{"formula": "L12 Fe3Ge", "measured": "Fe3Ge (P63/mmc): volume 12.21 Å³/atom (diffraction)", "xc": "PBEsol", "average volume per atom [Å^3/atom]": 11.5}
{"formula": "Mg5ZnS2Te4", "sg": "Cm", "xc": "PBEsol", "one-third of the trace of the high-frequency dielectric tensor": 5.725, "long-wavelength refractive index n∞ averaged over polarisation directions": 2.393}
{"formula": "BeS", "sg": "P-3m1, #164", "xc": "r2SCAN+D3(BJ)", "remark": "without LO-TO splitting", "ω_max(Γ) [cm^-1]": 600}
{"formula": "AgAlS2", "sg": "P3m1, #156", "case": "+1% biaxial strain parallel to (10-10)", "xc": "HSE06", "remark": "without LO-TO splitting", "ω_max(Γ) [cm^-1]": 444}
{"formula": "Nb4SnC2P", "sg": "P-6m2", "xc": "r2SCAN", "computed band gap [eV]": 0.00}
{"formula": "MgCd3SeS3", "sg": "Amm2", "xc": "BEEF-vdW", "hole effective mass mh* harmonically averaged over directions [m_0]": 0.357, "highest Γ-point phonon frequency of the simulation cell [cm^-1]": 292.6}
{"formula": "AgAlO2", "sg": "P63/mmc, #194", "case": "uniaxial [0001] strain of +3%", "measured": "unstrained AgAlO2 (3-layer polytype, R-3m): highest zone-centre phonon 711 cm⁻¹ (powder, Raman)", "xc": "PBEsol", "remark": "without LO-TO splitting", "ω_max(Γ) [cm^-1]": 758}
{"formula": "ordered Cd0.25Hg0.25Zn0.5Se", "sg": "Cm, #8", "case": "uniaxial [100] strain of +2%", "xc": "PET-MAD-S 1.6+D3(BJ) (machine-learned potential)", "remark": "without LO-TO splitting", "ω_max(Γ) [cm^-1]": 212}
{"formula": "Nb2Ru3Sn2", "sg": "R3m, #160", "xc": "mBEEF", "hole effective mass mh* harmonically averaged over directions [m_0]": 0.834}
{"formula": "GaAl2N3", "sg": "P-3m1", "case": "at 12 GPa", "xc": "PBEsol", "lowest zone-center optical phonon frequency (negative if imaginary) [cm^-1]": 187.3, "orientation-averaged phonon thermal conductivity at 300 K [W/(m·K)]": 30.97, "κ_lat ⊥ c at 300 K [W/(m·K)]": 33.16, "lattice thermal conductivity parallel to c (300 K) [W/(m·K)]": 26.58, "lattice thermal conductivity (κxx + κyy + κzz)/3 at 300 K with one isotope per element [W/(m·K)]": 31.25}
{"formula": "LiY2AuO2Te2", "sg": "P-4m2, #115", "case": "uniaxial [100] strain of +2.4%", "xc": "HISS", "lowest zone-center optical phonon frequency (negative if imaginary) [cm^-1]": 30.90}
{"formula": "GaAl2BAs4", "sg": "R3m", "xc": "PBEsol", "remark": "without LO-TO splitting", "ω_max(Γ) [cm^-1]": 622}